According to PET-MAD-S 1.6 (machine-learned potential), Ca4GaSb (space group R-3m) has a formation energy per atom of -0.71 eV atom⁻¹.
According to PBEsol, CuPt-ordered In0.5Ga0.5P (+1.5% [0001] uniaxial strain) (remark: without LO-TO splitting) has a top zone-centre optical mode of 343 1/cm. In experiments on unstrained In0.5Ga0.5P (alloy, F-43m), the highest zone-centre phonon is 372 cm⁻¹ (infrared transmission).
According to r2SCAN, LaBiAl2O6 (space group I-42m) (-0.75% uniaxial strain along [100]) has a calculated minimum direct band gap of 3.147 eV.
At the LAK level, a sheet of WMoS4 (+2% uniaxial strain along a shortest lattice vector) shows an EA of 4.17 eV.
At the PBE+D3(BJ) level, WSSe (space group P3m1) (+2.4% biaxial strain in the (0001) plane) shows an electron effective mass of 0.42 m_e.
At the PBE level, BiSbAs2O10 (space group #2) (+1% isotropic strain within the (100) plane) shows a volume per atom of 15.1 Å3/atom.
At the LDA level, Al2NP (space group #156) shows a lowest zone-center optical phonon frequency (negative if imaginary) of 149.9 1/cm.
At the PBE level, CoCu3 (space group Cmmm) (+1% uniaxial strain along [100]) shows a total magnetic moment per atom of 0.32 μB/atom.
At the PET-OMAD-S (machine-learned potential) level, cubic perovskite barium metatitanate (+0.5% [110] uniaxial strain) shows a volume per atom of 12.6 Å3/atom. Measurements on unstrained BaTiO3 (Pm-3m) find a volume of 13.61 Å³/atom (diffraction).
According to PBE+D3(BJ), ordered W0.5Mo0.5Se1.5Te0.5 (space group #156) (4.5 GPa) has a unit-cell edge length a of 3.281 Å, a unit-cell parameter c of 12.54 Å, a mass per unit volume of 9.156 g/cm3, a mean NN distance of 2.548 Å, a minimum distance from W to its nearest neighbors of 2.528 Å and a longest W bond length in the first coordination shell of 2.530 Å.
According to PBEsol, TiNbGe2 (space group #38) (remark: without LO-TO splitting) has a top zone-centre optical mode of 315 1/cm.
At the r2SCAN level, Cr2SbTe (space group #187) (-1.2% isotropic strain within the (0001) plane) shows a unit-cell edge length a of 4.007 Å, a unit-cell parameter c of 6.341 Å, a mass per unit volume of 6.654 g/cm3, a mean NN distance of 2.791 Å, a minimum distance from Te to its nearest neighbors of 2.832 Å and a longest Te bond length in the first coordination shell of 2.832 Å.